monoclinic TlSbP₂Se₆ in P2₁, #4; G0W0 with spin-orbit coupling; calculated band gap 2.27 eV [measured: band gap 1.68 eV (powder, diffuse reflectance)]
rhombohedral FeCu₃S₈ in R-3, #148; r²SCAN, from the optical spectrum; plasma energy of the free electrons 3.33 eV
orthorhombic CoRb₂H₅ in Cmcm, #63; r²SCAN; net magnetic moment 0.00 μB per atom
tetragonal In₃K₂ in I4/mmm, #139; r²SCAN+rVV10; formation energy -0.25 eV per atom
rhombohedral CsI₃O₂ in R-3m, #166; HSE; calculated least direct gap 1.59 eV
tetragonal Ni₂LaB₂N in I4/mmm, #139; r²SCAN; formation energy -0.77 eV per atom
rhombohedral Sn₂K₂O₃, gap: HSE06, wavelength: 589, thickness: 500; r²SCAN+rVV10 with independent particles and HSE06's gap, at long wavelengths; long-wave refractive index by independent particles 2.16; long-wave birefringence by independent particles 0.202
rhombohedral Mg₂BaLi₂Si₂ in R-3m, #166; r²SCAN; volume 22.5 Å³ per atom [measured: volume 22.52 Å³/atom (293 K, diffraction)]
monoclinic Hg₂S₂O₇ in C2/c, #15; r²SCAN+rVV10; formation energy -1.13 eV per atom
orthorhombic OsScB₂ in Pnma, #62; r²SCAN; root-mean-square Fermi velocity 2.37 10⁵ m/s
2H delafossite silver cobaltite; r²SCAN+U; calculated band gap 1.74 eV
orthorhombic Mg(ClO₂)₂ (magnesium chlorite) in Ccce, #68; derived from perturbation theory for the dielectric response (r²SCAN); birefringence within the layers 0.044
orthorhombic SnO (tin(II) oxide) in Pca2₁, #29; r²SCAN; density-of-states mass of the electrons 1.31 mₑ; electron mass in the lightest direction 0.40 mₑ; electron mass in the heaviest direction 0.60 mₑ; electrons' distance to the next band at their edge 0.26 eV; density-of-states mass of the holes 1.80 mₑ; hole mass in the lightest direction 0.80 mₑ
orthorhombic CaLiN in Pnma, #62; r²SCAN+rVV10 (remark: without LO-TO splitting); highest zone-center phonon frequency 632 cm⁻¹
Th3Ni3Sb4 in I-43d, element: Sb; r²SCAN, harmonic; root-mean-square displacement of Sb along one axis at 298 K by r2SCAN 0.07 Å
fcc scandium(II) hydride; r²SCAN; density 2.88 g/cm³; energy above competing phases -33 meV/atom; states at Fermi level 0.22 per eV per atom [measured: density 2.851 g/cm³ (CaF2 type, 298 K)]